Calculated properties

Compound, Symmetry, System, observed, Functional, Result
monoclinic ThC2, -, -, volume = 14.69 Å³/atom (diffraction), r2SCAN, volume 15.7 Å³ per atom
Ti12O23(O2), #8, "Va_Ti^{0}, under titanium-rich conditions", -, r2SCAN, formation energy 12.77 eV
Li4Ba2Cu11, #164, -, -, r2SCAN+rVV10, bulk modulus 32 GPa
Ti5CuAl4, #83, -, -, r2SCAN, formation energy -0.39 eV per atom
LiMgZnBeScSe5, #6, -, -, r2SCAN, formation energy -1.33 eV per atom
Li3VO4, #215, -, -, r2SCAN+U, bulk modulus 72 GPa
SrCu2O2, #141, compare: mixture, band gap = 3.3 eV, LDA, computed band gap in LDA 1.69 eV
AgInGeSe2S2, #5, -, -, r2SCAN, net magnetic moment 0.00 μB per atom
Y3O, #167, -, -, "r2SCAN, with faces that a learned potential relaxed and DFT didn't", "formation energy of a 5 nm particle, from slabs that a learned potential relaxed and DFT didn't -1.313 eV per atom"
TiWO2(PO4)2, #85, -, -, r2SCAN+U+rVV10, volume 11.2 Å³ per atom
As2S9, C2221, -, -, r2SCAN+rVV10, formation energy -0.01 eV per atom
Ge3SiO8, #65, -, -, r2SCAN, shear modulus 165 GPa; Young's modulus 410 GPa
Lu2HfO5, #62, -, -, "r2SCAN, harmonic", "lowest optical phonon at Γ (negative if imaginary) by r2SCAN 48 cm⁻¹; highest phonon at Γ without the LO shift by r2SCAN 784 cm⁻¹; lowest phonon among the waves that double the cell (negative if imaginary) by r2SCAN 28 cm⁻¹; most imaginary phonon (negative, or 0 if there is none) by r2SCAN 0 cm⁻¹; top of the phonon spectrum by r2SCAN 876 cm⁻¹; mean phonon frequency by r2SCAN 320 cm⁻¹"
La2Ru, #139, (118)-oriented surface, -, r2SCAN+rVV10, work function 2.57 eV
Ba2Bi2O5, P21/c, interstitial H, -, "derived from HSE06, and from the study of a defect (r2SCAN, against HSE06's band edges, with one trapped carrier's self-interaction removed), and from the study of a defect (r2SCAN, against HSE06's band edges)", formation energy of H⁺ at hydrogen's donor level 1.15 eV
CdNiIn6V8O32, #10, -, -, r2SCAN+U, shear modulus 46 GPa; Young's modulus 117 GPa